Simulation summary

DFT-PBEsol run on orthorhombic GaAl₂N₃ in Imm2, No. 44 finished: cell volume per atom = 10.8 Å^3/atom
DFT-PBEsol run on tetragonal Al₃PSb₂ in I4̄m2, No. 119, +0.5% (110) biaxial strain finished: cell volume per atom = 26.2 Å^3/atom
DFT-PBEsol run on tetragonal Ru₂CuAl₃ in P4/mmm, No. 123 finished: cell volume per atom = 13.1 Å^3/atom
DFT-HSE06 run on alpha-cristobalite SiO₂ in P4₁2₁2, No. 92, +2% (110) biaxial strain finished: cell volume per atom = 15.8 Å^3/atom; vs experiment: unstrained SiO2 (P41212): volume 14.36 Å³/atom (301 K, diffraction)